Calculated properties

[r2SCAN+rVV10] potassium vanadium selenide K₃VSe₄ (Pnma, no. 62): shear modulus G = 9 GPa, elastic modulus (E) = 24 GPa
[DFT (r2SCAN)] barium strontium zirconium oxide BaSrZrO₄ (P-42₁m, no. 113): E_form = -3.40 eV/atom
[DFT (r2SCAN)] NaLaTa2O7 (P4122): shear modulus G = 100 GPa, elastic modulus (E) = 248 GPa
[an estimate of Ce³⁺'s light (PBEsol ΔSCF and a learned potential's force constants, scaled to measurement)] Rb3GdSc2O6 (P6322): estimated Eem (Ce³⁺, 5d→4f) = 1.86 eV